Calculated properties

Q: What does HSE06@PBE give for a (111) slab of strontiofluorite (strontium fluoride) (10.1 Å thick layer)?
A: The computed Eg^dir is 8.377 eV.

As measured, bulk AlAs (F-43m) has a smallest direct gap of 3.13 eV.
Task: estimate the PW91 result for the (110) surface of zinc-blende AlAs (F-43m) (18.2 Å film).
Answer: computed Eg^dir 1.573 eV

As measured, bulk MgSe (zincblende, F-43m) has a band gap of 4.0 eV.
Q: What does HSE06@PBE give for a (110) slab of NaCl-type magnesium selenide (5.8 Å thick layer)?
A: The computed Eg^dir is 0.979 eV.

Task: estimate the HSE06@PBE result for a (100) slab of ordered Cs0.5Rb0.5O (Imm2) (6.3 Å thick layer).
Answer: computed Eg^dir 2.108 eV

Experiment gives bulk PbSe (rocksalt, Fm-3m) a smallest direct gap of 0.29 eV (300 K, direct).
Q: What does revPBE give for a (110) slab of clausthalite (lead selenide) (8.6 Å thick layer)?
A: The computed Eg^dir is 1.141 eV.

As measured, GaAlO3 (alloy, R-3c) has a band gap of 6.45 eV (film, XPS energy-loss onset).
Q: What does HSE06@PBE give for a (11-20) slab of GaAlO3 (R-3) (4.9 Å thick layer)?
A: The computed Eg^dir is 3.615 eV.

As measured, bulk HgS (red HgS, P3121) has a band gap of 2.1 eV.
Q: What does HSE06 give for a (10-10) slab of wurtzite mercury sulfide (P63mc) (14.4 Å thick layer)?
A: The computed Eg^dir is 0.946 eV.

Q: What does PBE give for a (11-20) slab of CsKPtCl3Br3 (R3m) (15.0 Å thick layer)?
A: The computed Eg^dir is 1.676 eV.

Q: What does HSE06 give for a (11-20) slab of rosiaite-type calcium metaantimonate (8.0 Å thick layer)?
A: The computed Eg^dir is 3.430 eV.

In the lab, HfO2 (monoclinic, P21/c) shows a smallest direct gap of 5.61 eV (powder, 300 K, diffuse reflectance).
Q: What does HSE06 give for rutile hafnium oxide (P42/mnm)?
A: The computed Eg^dir is 5.635 eV.

Q: What does HSE06 give for a (100) slab of Pb4SnSeTe4 (Imm2) (9.1 Å thick layer)?
A: The computed Eg^dir is 1.233 eV.

Task: estimate the r2SCAN result for Na2HgO2 (I4/mmm).
Answer: computed Eg^dir 2.227 eV

Measurements on bulk CuI (F-43m) find a band gap of 2.95 eV (298 K).
Q: What does HSE03 give for a (110) slab of zinc-blende copper(I) iodide (6.3 Å thick layer)?
A: The computed Eg^dir is 2.510 eV.

Task: estimate the PBE+D3(BJ) result for a nanosheet of BiSbSe2I2 (P21/m) (2L).
Answer: computed Eg^dir 1.410 eV

When SiO2 (P42/mnm) is measured, the optical gap is 8.75 eV (single crystal, 290 K, optical absorption threshold).
Q: What does HSE06@PBE give for low cristobalite (silica)?
A: The computed Eg^dir is 7.326 eV.

Q: What does HSE06@PBE give for tetragonal germanium disulfide (I-42d)?
A: The computed Eg^dir is 3.665 eV.

As measured, Cd0.5Zn0.5S0.5Se0.5 (wurtzite, P63mc) has a band gap of 2.43 eV (film, 300 K, optical transmission).
Q: What does PBEsol give for a (11-20) slab of ordered Cd0.5Zn0.5S0.5Se0.5 (R3m) (6.1 Å thick layer)?
A: The computed Eg^dir is 1.823 eV.

Task: estimate the rSCAN result for the (100) surface of GaAl2PAs2 (I-4m2) (8.0 Å film).
Answer: computed Eg^dir 1.940 eV

Q: What does PBEsol give for a (11-20) slab of ordered Sn0.25Si0.75C (P3m1) (8.0 Å thick layer)?
A: The computed Eg^dir is 0.392 eV.

Task: estimate the PBE+D3(BJ) result for a nanosheet of Sn3S2Se4 (Cm) (1 ML).
Answer: computed Eg^dir 0.854 eV

Task: estimate the HSE03 result for a (110) slab of PbSn4Se5 (I4/mmm) (9.0 Å thick layer).
Answer: computed Eg^dir 0.615 eV

As measured, bulk BaO (NaCl type, Fm-3m) has a smallest direct gap of 3.98 eV (single crystal, 2 K, direct gap at X point).
Q: What does HSE06@PBE give for a (001) slab of rock-salt barium oxide (8.4 Å thick layer)?
A: The computed Eg^dir is 3.339 eV.

In experiments on bulk InSb (sphalerite, F-43m), the band gap is 0.17 eV (300 K, direct).
Q: What does PBE give for a (110) slab of indium antimonide (13.7 Å thick layer)?
A: The computed Eg^dir is 0.643 eV.

Task: estimate the HSE06@PBE result for the (010) surface of SnSi2N4 (P21/m) (7.6 Å film).
Answer: computed Eg^dir 1.135 eV

Task: estimate the HSE06 result for a (11-20) slab of ordered Ga0.5Al0.5As (P3m1) (6.0 Å thick layer).
Answer: computed Eg^dir 1.977 eV

Q: What does rev-vdW-DF2 give for a film, in (110) orientation, of lead sulfide (thickness ≈ 8 Å, Ge substituted for the outermost Pb)?
A: The computed Eg^dir is 0.878 eV.

Task: estimate the HSE06@PBE result for the (11-20) surface of MgCd2Te3 (P3m1) (4.7 Å film).
Answer: computed Eg^dir 2.884 eV

Q: What does HSE06 give for a (11-20) slab of NaAuSe (P63/mmc) (8.8 Å thick layer)?
A: The computed Eg^dir is 3.104 eV.

Q: What does HSE06@PBE give for SnOS (P213)?
A: The computed Eg^dir is 1.178 eV.

In the lab, bulk LiGaS2 (Pna21) shows a band gap of 4.15 eV.
Q: What does optB88-vdW give for a (110) slab of lithium thiogallate (I-42d) (6.0 Å thick layer)?
A: The computed Eg^dir is 2.701 eV.

When bulk Mg2Ge (Fm-3m) is measured, the smallest direct gap is 1.64 eV.
Task: estimate the HSE06+D3(BJ) result for a (111) slab of antifluorite magnesium germanide (Fm-3m) (14.7 Å thick layer).
Answer: computed Eg^dir 1.400 eV

Q: What does LDA give for a nanosheet of CdGeI4 (Pm) (3L)?
A: The computed Eg^dir is 2.310 eV.